Calculated properties

| Formula | Symmetry | Case | Functional | Remark | Volume [Å³ per atom] | experiment |
|---|---|---|---|---|---|---|
| Ba3 Cd1 Sr1 Zn1 | Amm2 | - | PBEsol | - | 40.7 | - |
| SnGe4O9 | C2 | - | r2SCAN | - | 12.8 | - |
| Al2 Ga1 In2 P3 Sb2 | Cm | - | PBEsol | - | 25.4 | - |
| B2 VRu | - | - | HSE06 | - | 13.1 | volume 13.50 Å³/atom (diffraction) |
| Bi4 Li6 Lu1 Y1 | C2/m | - | HISS | - | 22.3 | - |
| Al2 S1 Se1 | P2/m | - | HSE06+D3 | - | 23.8 | - |
| Ag3 In1 | P6̄m2 | - | LDA | - | 17.4 | Ag3 In1 (Pm-3m): volume 17.79 Å³/atom (diffraction) |
| In3 Ru1 | P4₂/mnm | +1.6% uniaxial strain along [110] | PBEsol | - | 22.2 | - |
| GaAlInB2N5 | Cm | - | PBEsol | - | 9.4 | - |
| Te3 Y4 | R3̄m | - | LDA | - | 28.6 | - |
| Ca1 Se4 Sr1 | P2/c | - | LDA | doubtful: this method may have relaxed the cell to another structure than the given one | 26.5 | - |
| Ir2PtNi | I-4m2 | - | HSE06 | - | 13.4 | - |
| TaWSi2 | Amm2 | - | PET-OMat-S (machine-learned potential) | - | 14.9 | - |
| 2H-gallium phosphide | - | +3% biaxial strain in the (11-20) plane | PBEsol | - | 21.0 | unstrained GaP (F-43m): volume 20.24 Å³/atom (diffraction) |
| O4 Pt1 Ru1 | Cmmm | at 2 GPa | HSE12s+SOC | - | 10.3 | - |
| HfRhIrSn | F-43m | - | LDA | - | 16.5 | - |
| Ge2 Sn1 | P3̄m1 | +0.5% biaxial strain in the (0001) plane | HSE12 | - | 26.8 | - |
| Li3As | Fm-3m | - | MS0 | - | 13.7 | Li3As (P63/mmc): volume 16.27 Å³/atom (diffraction) |
| yttrium(III) selenide | Fddd | - | PBEsol | - | 27.9 | - |
| Ni1 Sn1 | P6₃/mmc | - | BLYP | - | 18.7 | volume 18.18 Å³/atom (diffraction) |
| Al5 Nb1 Rh4 | P4/mmm | - | HSE06 | - | 13.8 | - |
| cubic Ba₂BiTaO₆ | - | - | SevenNet-0 (machine-learned potential) | - | 16.4 | - |
| eta-manganese(II) nitride | - | - | r2SCAN | - | 10.6 | - |
| Co2 Sc1 Sn1 | Fm3̄m | - | HISS | doubtful | 16.4 | volume 14.81 Å³/atom (diffraction) |